{"formula": "RbAuCl4", "sg": "C2/c", "case": "on the r2SCAN+rVV10 structure", "xc": "r2SCANh", "calculated band gap [eV]": 2.92, "lab value": "optical gap = 2.37 eV (layered ABX4 type, monoclinic, powder absorption spectroscopy)"}
{"formula": "Cs2SnI6", "sg": "Fm-3m", "case": "on the r2SCAN+rVV10 structure", "xc": "r2SCANh", "calculated band gap [eV]": 0.80}
{"formula": "AgTaO3 (silver tantalate)", "sg": "R3c, No. 161", "case": "on the r2SCAN structure", "xc": "PBE0", "calculated band gap [eV]": 4.19}
{"formula": "Pb2V2O11Se2", "sg": "P-1, No. 2", "case": "on the r2SCAN structure", "xc": "DD-r2SCANH with spin-orbit coupling", "calculated band gap [eV]": 4.21, "lab value": "Pb2V2O11Se2 (triclinic): band gap = 2.39 eV"}
{"formula": "Na6Si3OS8", "sg": "P21/c", "case": "on the r2SCAN structure", "xc": "DD-r2SCANH", "calculated band gap [eV]": 5.89, "lab value": "Na6Si3OS8 (monoclinic): band gap = 3.57 eV"}
{"formula": "antifluorite potassium oxide", "xc": "vdW-DF3-opt2", "calculated band gap [eV]": 1.76}
{"formula": "BiCuOSe", "sg": "P4/nmm", "case": "on the r2SCAN structure", "xc": "LAK", "calculated band gap [eV]": 0.74, "lab value": "band gap = 0.8 eV (ZrSiCuAs type, approximate)"}
{"formula": "rock-salt cesium fluoride", "xc": "HSE06+D3", "calculated band gap [eV]": 7.38, "lab value": "band gap = 9.9 eV (rocksalt)"}